Calculated properties

With LDA, we obtain for trigonal CdHgS₂ [P3m1, #156] (under biaxial strain of -0.75% in the (0001) plane) a lowest optical phonon at the zone centre (negative if imaginary) of 28.50 cm⁻¹. Calculations on Sc3BSn [Pm-3m] with MACE-MPA-0 (machine-learned potential) yield a shear modulus (Hill average) of 61.45 GPa, a Young's modulus (Hill average) of 143.1 GPa, an elastic constant C11 of 161.6 GPa, an elastic constant C12 of 25.67 GPa, an elastic constant C44 of 57.45 GPa and a Poisson's ratio (Hill average) of 0.164. With rev-vdW-DF2, we obtain for cubic TaNbW₂ [F4̄3m, #216] a density of states within about 0.2 eV of the Fermi level of 0.695 states/eV per atom, a mean Fermi velocity of 6.941 10⁵ m/s, a shear modulus (Hill average) of 78.44 GPa, a Young's modulus (Hill average) of 212.9 GPa, an elastic constant C11 of 384.4 GPa and an elastic constant C12 of 180.0 GPa. With PET-OMAD-S (machine-learned potential), we obtain for hexagonal ZrSiC₂ [P6₃mc, #186] an elastic constant C44 of 30.25 GPa, a Poisson's ratio (Hill average) of 0.343, a longitudinal speed of sound in a polycrystal of 7.231 km/s, a transverse speed of sound in a polycrystal of 3.536 km/s and an elastic Debye temperature of 499.9 K. With HSE03, we obtain for tetragonal hafnium zirconate [P4̄m2, #115] a calculated band gap of 5.63 eV. With rVV10, we obtain for tetragonal GeSnO₂ [P4mm, #99] a calculated band gap of 0.94 eV. With PBEsol, we obtain for cubic WRu₃ [Pm3̄m, #221] a density of 14.53 g/cm³, a mean distance to the nearest neighbour of 2.700 Å, a lattice constant a of 3.818 Å and a mean distance from the W site to its 12 nearest neighbours of 2.700 Å. As measured, unstrained Mg (P63/mmc) has a volume of 23.79 Å³/atom (diffraction). Calculations on hcp magnesium metal [P6₃/mmc, #194] (under biaxial strain of -2% in the (0001) plane) with PBEsol yield a volume of 21.8 Å³ per atom.